Calculated properties

compound & space group & system & method & result & expt. \\
\hline
Li4AgF5 & C2/m & +0.75% biaxial strain in the (001) plane & DFT-PBEsol & theoretical electronic band gap 2.71 eV & - \\
lutetium disilicate & C2/m, No. 12 & +2% biaxial strain parallel to (010) & DFT-PBEsol & lattice constant a 6.880 angstrom; length of lattice vector b 8.653 angstrom; c lattice constant 4.835 angstrom; mass per unit volume 6.111 g cm⁻³; average nearest-neighbor distance 1.745 angstrom; d$_{min}$(Si–first shell) 1.641 angstrom & Lu2Si2O7 (C2/m): a = 6.762, b = 8.835, c = 4.711 Å (293 K, X-ray diffraction, on the paper's own axes); unstrained Lu2Si2O7 (type C (monoclinic), C2/m): density = 6.1 g/cm³ (powder, X-ray density) \\